Task: estimate the SG4 result for rhombohedral CGe₅Si₄Sn₂ (No. 146) (remark: doubtful: it includes the strain energy of another functional's geometry).
Answer: formation energy 0.22 eV/atom

Task: estimate the PBEsol result for tetragonal Rh₃W (1 0 0) (No. 139) (9.5 Å thick film).
Answer: density of states within about 0.2 eV of the Fermi level 0.899 states/eV per atom

Task: estimate the PBEsol result for monoclinic Mo₃Nb₂W₂ (No. 12).
Answer: lowest optical phonon at the zone centre (negative if imaginary) 112.1 cm⁻¹

Q: What does HSE06 give for a (100) film of Sc6CN2 (about 14 Å thick (on the ordered crystal's own axes), with Ga for the outermost Sc)?
A: The work function is 4.14 eV.

Q: What does PET-OMAD-S (machine-learned potential) give for a neutral sodium-site vacancy in rhombohedral Ag₃KNa₂P₂ (No. 166) (32-atom simulation cell, with respect to the elemental phases)?
A: The formation energy is 1.41 eV.

Q: What does PET-OMAD-S (machine-learned potential) give for a neutral Ti-on-Zr antisite (site 1 of 2) in Ti2Zr2MoC5 (R3m) (40-atom cell, from the pure elements)?
A: The formation energy is -0.06 eV.

Q: What does PBEsol give for orthorhombic HfSeTi₂ (No. 63)?
A: The formation energy is -0.74 eV/atom.

Q: What does optPBE-vdW give for silicon substituting for phosphorus (next to 4 Ga) in orthorhombic Ga₂InP₂Sb (No. 44) (1 out of 10) (remark: doubtful: it includes the strain energy of another functional's geometry)?
A: The substitution energy is 0.85 eV.

Task: estimate the PBEsol result for zirconium substituting for tantalum (site 1 of 2) in monoclinic ordered Ta₀.₅Nb₀.₅As₀.₅P₀.₅ (No. 7) (1 out of 8) (remark: doubtful).
Answer: substitution energy -0.68 eV

Task: estimate the LDA result for orthorhombic ordered TaW₀.₅Mo₀.₅S₄ (No. 44).
Answer: density of states within about 0.4 eV of the Fermi level 0.350 states/eV per atom

Q: What does r2SCAN give for gallium substituting for aluminum (site 3 of 3) in orthorhombic ordered In₀.₂₅Al₀.₇₅P₀.₂₅As₀.₇₅ (No. 25) (1 out of 12)?
A: The substitution energy is 0.44 eV.

Task: estimate the r2SCAN result for tetragonal IrRh₃ (No. 139).
Answer: formation energy -0.02 eV/atom

Q: What does HSE06 give for double perovskite CoO₆OsSr₂ (1 0 0) (No. 87) (8.2 Å thick film)?
A: The density of states within about 0.2 eV of the Fermi level is 0.166 states/eV per atom, the spin polarisation near the Fermi level is 100 % and the largest spin moment on one atom is 2.900 μB.

Task: estimate the r2SCAN+D3(BJ) result for a nanosheet of monoclinic antimony selenide (No. 14) (1-layer slab).
Answer: mean electron effective mass 0.45 m_e

Q: What does PBEsol give for monoclinic PbRb₂Se₄Sn₂ (No. 12) (remark: doubtful)?
A: The mean electron effective mass is 0.49 m_e.

Task: estimate the N12 result for tetragonal PtSb₅Ti₁₀ (No. 97).
Answer: density of states within about 0.4 eV of the Fermi level 1.037 states/eV per atom

Q: What does PBEsol give for tetragonal GaPd₂SiSr (No. 129)?
A: The volume is 18.7 Å³/atom.

Q: What does PBEsol give for wolframite-type magnesium molybdate (0 1 0) (11.4 Å thick film)?
A: The calculated smallest direct gap is 2.805 eV.
In the lab, bulk MgMoO4 (C2/m) shows a band gap of 4.97 eV (single crystal, optical absorption edge).

Task: estimate the B3LYP result for monoclinic Cd₅Hg₇S₁₀Se₂ (No. 6) (remark: doubtful: it includes the strain energy of another functional's geometry).
Answer: energy of mixing from Cd6S5Se and Hg6S5Se in the R3m structure 0.579 meV/atom

Task: estimate the HISS result for a nanosheet of hexagonal molybdenum ditelluride (No. 187) (1-layer slab).
Answer: calculated smallest direct gap 1.515 eV and hole mass (harmonic mean over directions) 0.526 m_e
Experimentally, bulk MoTe2 (P63/mmc) has a smallest direct gap of 1.06 eV (spectroscopic ellipsometry).

Task: estimate the r2SCAN result for the (110) surface of Ti3Ru2Pt (P4/mmm) (6.6 Å film).
Answer: work function 4.45 eV

Q: What does r2SCAN give for a neutral tin-site vacancy (10-fold site) in rhombohedral Ni₂PtSn₄ (No. 166) (28-atom simulation cell, with respect to the elemental phases)?
A: The formation energy is 1.38 eV.

Task: estimate the rVV10 result for a nanosheet of monoclinic AsO₆SbU (No. 8) (layer count 2) (remark: doubtful).
Answer: ionization energy 5.72 eV

Q: What does r2SCAN give for lithium substituting for beryllium in tetragonal BeN₂OSr₃ (No. 123) (1 out of 4) (remark: doubtful: the moment doesn't fit the electron count, so bands are partly filled on this k-mesh)?
A: The net spin moment of the cell is 0.556 μB and the largest spin moment on one atom is 0.158 μB.